DFT results

[r²SCAN+rVV10] iridium hexafluoride [Pnma, no. 62]: average volume per atom = 13 Å³ per atom [experimental value: volume = 14.22 Å³/atom (diffraction)]
[r2SCAN] BaZnSn [P63/mmc]: average volume per atom = 32 Å³ per atom [experimental value: volume = 31.37 Å³/atom (diffraction)]
[r2SCAN] Ag6Al5Ga [C2/m, no. 12]: average volume per atom = 17 Å³ per atom
[r2SCAN] Ge3La2Li2 [Cmcm, no. 63]: average volume per atom = 22 Å³ per atom [experimental value: volume = 21.55 Å³/atom (200 K, diffraction)]